Calculated properties

At the HSE level, AgMoCl₆ (P1̄, no. 2) shows a calculated band gap of 0.2 eV.
At the r2SCAN+rVV10 level, Rb₂MnHf₂Se₆ (C2/m, no. 12) shows a calculated band gap of 1.4 eV.
At the HSE level, Ba₄PdPtBr₂ (P2/m, no. 10) shows a calculated band gap of 0.0 eV.
At the r2SCAN+rVV10 level, PtOF₂ (Pca2₁, no. 29) shows a calculated band gap of 1.0 eV.
According to HSE, KCuTiS₃ (P2₁/m, no. 11) has a calculated band gap of 0.9 eV.
At the HSE level, RbLiBrCl (Cmcm) shows a calculated band gap of 6.0 eV.
According to HSE, K₆OI₂Cl₂ (C2/m, no. 12) has a calculated band gap of 3.0 eV.
At the HSE level, Tl₂VI₂Br₄ (Immm, no. 71) shows a calculated band gap of 1.2 eV.
At the HSE level, CuNpF₆ (P1̄, no. 2) shows a calculated band gap of 3.7 eV.
According to HSE, TlCeSiS₄ (P1̄, no. 2) has a calculated band gap of 3.3 eV.
According to HSE, CsGeON (Pca2₁, no. 29) has a calculated band gap of 4.2 eV.
According to HSE, K2CeSc2Se6 (C2/m) has a calculated band gap of 1.9 eV.
At the r²SCAN level, Rb2AgBiF6 (P21/c) shows a calculated band gap of 3.2 eV.
According to HSE, GdBi3O4Cl4 (Pmm2) has a calculated band gap of 3.8 eV.
According to HSE, Ba₂WO₅ (Pnma, no. 62) has a calculated band gap of 4.3 eV. When it is measured, the band gap is 3.9 eV (powder, UV-vis diffuse reflectance).
At the r²SCAN level, CsKTcO₄ (P2₁/m, no. 11) shows a calculated band gap of 0.2 eV.